DFT results

Compound & Space group & System & expt. & Functional & Remark & Computed E_gap [eV] \\
\hline
orthorhombic La4Bi2S9 & Pnma & - & - & HSE06 & - & 1.70 \\
Nd3AgSiS7 & P63 & - & - & HSE06 & 4f levels left out & 2.60 \\
trigonal Ti3CrCo2 & P-3m1 & - & - & r²SCAN+rVV10 & - & 0.00 \\
ZrGeO3 & R-3 & - & - & HSE06 & - & 2.86 \\
triclinic FeIn24Si11S36 & P1 & - & - & HSE06 & - & 1.28 \\
Zn2GeSiN4 & P21 & - & - & r²SCAN+rVV10 & - & 3.18 \\
monoclinic KCu3Te2 & C2/m & - & - & HSE06 & - & 1.12 \\
Sc2GeO5 & C2/c & - & - & r²SCAN & - & 4.94 \\
Y2CoIn6 & Cmmm & - & - & r²SCAN & - & 0.00 \\
monoclinic La2BiO5 & P2_1/c & - & - & HSE06 & - & 0.00 \\
trigonal Al35SbAs36 & P-3m1 & - & - & r²SCAN & - & 0.00 \\
rhombohedral CaMgP2Se6 & R3 & - & - & HSE06+D3 & - & 3.08 \\
Fe5(PO4)4 & P-1 & - & - & HSE06 & - & 1.44 \\
tetragonal KCaAs & P4/nmm & - & - & HSE06 & - & 2.07 \\
alpha-cristobalite SiO2 & - & - & SiO2 (quartz, P3121): band gap = 9.0 eV (approximate) & HSE06 & - & 7.63 \\
Mg2Zn3SeS4 & I-4m2 & - & - & G0W0 with spin-orbit coupling & - & 4.01 \\
orthorhombic ordered Ge0.125Si0.875O2 & Immm & - & - & HSE06 & - & 6.70 \\
hexagonal Sb2Si3O9 & P6_3/m & - & - & DD-RSH-CAM with spin-orbit coupling & - & 6.97 \\
TmPO4 & I41/amd & - & - & HSE06 & 4f levels left out & 8.13 \\
Na3Mg2F7 & I4/mmm & - & - & r²SCAN+rVV10 & - & 6.89 \\
tetragonal HfGeO4 & I4_1/a & - & - & DD-RSH-CAM with spin-orbit coupling & - & 7.49 \\
scheelite-type CaMoO4 & - & start: r²SCAN & band gap = 4.76 eV (single crystal, optical absorption edge) & GW (G0W0@r²SCAN) & - & 5.72 \\
monoclinic Y3BiS6 & P2_1/m & - & - & evGW0 & - & 3.09 \\
triclinic ZrBe8Sn7As12P4 & P1 & - & - & r²SCANh & - & 1.38 \\